Calculated properties

When Cs<sub>4</sub>Hg<sub>3</sub>ZnGa<sub>4</sub>Te<sub>12</sub> [C2/c, No. 15] is calculated with r²SCAN, the B<sub>0</sub> is 22 GPa.
We ran r²SCAN on orthorhombic NiGe [Pnma] and found that its ρ(300 K) for 8 nm × 8 nm wire (r2SCAN, SOC-corrected where applicable) is 20.5 μΩ cm, its r2SCAN Drude scattering time τ of electrons at 300 K, including any SOC correction is 17.0 fs, its electrical resistivity due to phonon scattering at 77 K in the Ziman approximation, using r2SCAN with any correction for spin-orbit interaction is 1.61 μΩ cm, its Drude plasma frequency from r2SCAN, SOC-corrected where applicable is 5.12 eV, its relative increase in electron-phonon resistivity with temperature at 300 K in r²SCAN (spin-orbit correction included, if any) is 0.366 % per K and its ratio of the resistivity along the least conductive direction to that along the most conductive is 1.25.
When Nb<sub>3</sub>MoB<sub>8</sub> [P6/mmm, No. 191] is calculated with r²SCAN, the E<sub>form</sub> is -0.64 eV/atom.
When CaGa2N2 [P-6m2] is calculated with HSE06, the computed direct band gap is 2.18 eV and the computed band gap in the presence of spin-orbit coupling is 2.18 eV.
When CaSnTe<sub>2</sub> [Pm, No. 6] is calculated with HSE06, on the structure from r2SCAN+rVV10, the high-frequency dielectric constant (HSE06) is 18.52.
We ran r2SCAN+U on YFeO<sub>3</sub> [R3c, No. 161] and found that its ρ is 5.48 g/cm^3 and its energy above the convex hull of competing phases is 49 meV/atom. Experimentally, YFeO3 (perovskite, Pnma) has a density of 5.667 g/cm³ (from unit-cell volume).
We ran r²SCAN on MnCd2In4Pb2 [P-1] and found that its computed bandgap is 0.00 eV.
We ran r²SCAN on MnV2N3 [Cmcm] and found that its shear modulus μ is 185 GPa and its E-modulus is 455 GPa.
We ran HSE06 on Mg<sub>2</sub>CdTe<sub>3</sub> [P4<sub>2</sub>/mmc, No. 131] and found that its E<sub>form</sub> is -0.80 eV/atom.
We ran r2SCAN+rVV10 on the (10-1) facet of Na<sub>2</sub>SnS<sub>3</sub> [C2/m, No. 12] and found that its specific surface energy is 0.42 J/m2.
When CuIrO<sub>2</sub> [R-3m, No. 166] (temperature: 300) is calculated with r²SCAN, the c-axis lattice thermal conductivity at 300 K from the Boltzmann transport equation with r2SCAN is 57.74 W/m·K and the relative increase in r²SCAN κ<sub>lat</sub> at T = 300 K on removing phonon-isotope scattering is 6.1 %.
We ran vdW-DF3-opt2 on LiTe<sub>2</sub> [I4/mmm, No. 139] and found that its net magnetization is 0.00 μB per atom.
When KTaSe2 [P63/mmc] (temperature: 300) is calculated with Boltzmann equation in the hybrid HSE06, the orientation-averaged phonon thermal conductivity at 300 K calculated with the HSE06 hybrid functional is 7.8 W/m·K, the min. principal κ<sub>L</sub> (300 K, BTE, HSE06) is 2.72 W/m·K, the ratio of largest to smallest principal lattice thermal conductivity at 300 K from the phonon Boltzmann equation at the HSE06 level is 3.80, the average fractional linewidth Γ/ω at T = 300 K from the HSE06 phonon BTE is 0.73 % and the off-diagonal share of the lattice thermal conductivity at 300 K in an HSE06 BTE calculation is 0.96 %.
When NbV<sub>2</sub>O<sub>7</sub> [Pa-3, No. 205] is calculated with r²SCAN, the ρ is 3.05 g/cm^3, the energy above the convex hull of competing phases is 34 meV/atom, the E<sub>coh</sub> is 6.23 eV/atom and the total DOS at the Fermi energy is 0.36 per eV per atom.
We ran r²SCAN on Co2TiO6 [P21/c] and found that its shear modulus μ is 108 GPa and its E-modulus is 284 GPa.
We ran r²SCAN on Zn<sub>2</sub>SiS<sub>2</sub> [Pmn2<sub>1</sub>, No. 31] and found that its B<sub>0</sub> is 80 GPa.
We ran r²SCAN on Ca2CdTe3 [P-3m1] and found that its net magnetization is 0.00 μB per atom.
When the (11-23) facet of Nd<sub>4</sub>Ti<sub>3</sub>O<sub>12</sub> [R-3, No. 148] is calculated with r²SCAN, the specific surface energy is 1.30 J/m2.
When the (021) facet of Sr<sub>6</sub>Ge<sub>5</sub>N<sub>2</sub> [Pmmn, No. 59] is calculated with r2SCAN+rVV10, the specific surface energy is 0.85 J/m2.
When the (101) facet of AgZn<sub>2</sub>AlTe<sub>4</sub> [I-42m, No. 121] is calculated with r²SCAN, the specific surface energy is 0.37 J/m2.
We ran PBE0 on cubic CaF<sub>2</sub> and found that its high-frequency dielectric constant is 2.10, its frequency of the lowest-lying optic mode at the zone centre is 247 cm⁻¹ and its highest phonon frequency at Γ with the non-analytical term correction is 469 cm⁻¹. Measurements on it find an electronic permittivity of 2.05 (fluorite, 300 K, FT-IR reflectivity and transmittance with Lorentz fit).
We ran r²SCAN on the (111) facet of zinc-blende Sn<sub>0.5</sub>Ge<sub>0.5</sub> and found that its specific surface energy is 1.02 J/m2.
We ran PBEsol on Li<sub>2</sub>In<sub>3</sub>Ge<sub>3</sub> [I-4m2, No. 119] and found that its ρ is 5.27 g/cm^3, its energy above the convex hull of competing phases is 49 meV/atom and its total DOS at the Fermi energy is 0.26 per eV per atom.
We ran r2SCAN+U on tapiolite-(Mn) (MnTa<sub>2</sub>O<sub>6</sub>) and found that its computed direct band gap is 2.32 eV and its computed band gap in the presence of spin-orbit coupling is 2.31 eV.